Measurements on Li2S (Fm-3m) find a volume of 15.62 Å³/atom (diffraction). At the r2SCAN meta-GGA level, antifluorite Li2S (Fm-3m) shows an atomic volume of 15.6 Å^3/atom.
According to revPBE+D3(BJ), AgIn (P4/mmm) (+2.4% biaxial strain in the (001) plane) has an atomic volume of 20.0 Å^3/atom.
At the DFT-LDA level, TiMoAl6 (P4/mmm) (-2.4% biaxial strain in the (001) plane) shows an atomic volume of 14.2 Å^3/atom.
Experiment gives unstrained Os (P63/mmc) a volume of 13.99 Å³/atom (diffraction). According to DFT-LDA, hexagonal close-packed osmium (uniaxial [11-20] strain of +2%) has an atomic volume of 13.8 Å^3/atom.
According to PET-OMat-S (machine-learned potential), Pb2MoWO8 (I-4) (uniaxial [110] strain of -2%) has an atomic volume of 15.5 Å^3/atom.
According to MACE-MPA-0 (machine-learned potential), MgCdZnO3 (Imm2) (uniaxial [100] strain of -3%) has an atomic volume of 13.6 Å^3/atom.
At the DFT (PBEsol) level, Sn2GeSeTe2 (P3m1) shows an atomic volume of 27.9 Å^3/atom.
At the revTPSS level, Nb3MoRu5Co3 (Pmm2) (uniaxial [001] strain of +1%) shows an atomic volume of 13.8 Å^3/atom.
Measurements on unstrained SmOCl (P4/nmm) find a volume of 17.76 Å³/atom (diffraction). According to PET-OMat-S (machine-learned potential), samarium oxychloride (SmOCl) (P4/nmm) (-0.8% equibiaxial strain in (110)) has an atomic volume of 18.0 Å^3/atom.
According to SevenNet-0 (machine-learned potential), BiCoO3 (P4mm) (at 6 GPa) has an atomic volume of 10.9 Å^3/atom.
According to DFT (PBE), BaSrZr2O6 (Fm-3m) has an atomic volume of 14.8 Å^3/atom.
At the r2SCAN meta-GGA level, Ta3CN2 (Amm2) shows an atomic volume of 11.7 Å^3/atom.
When Pd (Fm-3m) is measured, the volume is 14.75 Å³/atom (diffraction). According to DFT (PBE), face-centered cubic palladium has an atomic volume of 15.4 Å^3/atom.
According to DFT (PBEsol), Ta2WMo2 (C2/m) has an atomic volume of 16.2 Å^3/atom.
According to PET-MAD-S 1.6 (machine-learned potential), Ti4CN3 (C2/m) has an atomic volume of 9.7 Å^3/atom.
According to MACE-MPA-0+D3(BJ) (machine-learned potential), Ga4Al4N7P (Cm) (+2.4% equibiaxial strain in (010)) has an atomic volume of 12.4 Å^3/atom.
According to MACE-MPA-0 (machine-learned potential), Cu2InGaO4 (P2/m) has an atomic volume of 12.9 Å^3/atom.
At the DFT (PBE) level, Tl2ZnSnS4 (C2/m) shows an atomic volume of 24.2 Å^3/atom.
According to GFN1-xTB (tight binding), InGa2PAs2 (P3m1) (uniaxial [1-100] strain of -3.6%) has an atomic volume of 23.8 Å^3/atom.
At the PET-OMat-S (machine-learned potential) level, Al2TaNbN4O2 (P1) shows an atomic volume of 16.5 Å^3/atom.
At the PET-OMat-S (machine-learned potential) level, Ti2PdNiSi4 (Pm) (at 4.5 GPa) shows an atomic volume of 13.9 Å^3/atom.
According to DFT (PBE), W4Mo (R-3m) has an atomic volume of 16.0 Å^3/atom.
According to r2SCAN meta-GGA, Hf3TiN4 (Pm-3m) has an atomic volume of 11.1 Å^3/atom.
Measurements on K2TeOF4 (Cmcm) at ambient pressure find a volume of 17.95 Å³/atom (diffraction). According to DFT (PBEsol), K2TeOF4 (Cmcm) (at 10 GPa) has an atomic volume of 13.9 Å^3/atom.
At the PET-MAD-S 1.6 (machine-learned potential) level, SiGe (R3m) shows an atomic volume of 21.4 Å^3/atom.
At the DFT (PBEsol) level, Y3CF5 (P-62m) (at 4 GPa) shows an atomic volume of 13.4 Å^3/atom.
When PdS (P42/m) is measured, the volume is 17.08 Å³/atom (diffraction). At the MACE-MPA-0 (machine-learned potential) level, palladium sulfide (PdS) (P6_3mc) (remark: doubtful: it relaxed to a cell whose proportions differ from the given one's by over 8%) shows an atomic volume of 20.7 Å^3/atom.
At the SevenNet-l3i5 (machine-learned potential) level, Ge5C (P2/m) shows an atomic volume of 19.4 Å^3/atom.
According to DFT (PBEsol), PtCo3Si4 (Amm2) (+1.5% biaxial strain in the (010) plane) has an atomic volume of 11.9 Å^3/atom.
According to rVV10, GeBi3GaTe7 (P3m1) has an atomic volume of 33.2 Å^3/atom.
At the MACE-MPA-0 (machine-learned potential) level, MgAl2 (Fd-3m) (+1.5% biaxial strain in the (001) plane) shows an atomic volume of 19.0 Å^3/atom.
According to DFT (PBEsol), Al2BAs3 (P3m1) has an atomic volume of 19.8 Å^3/atom.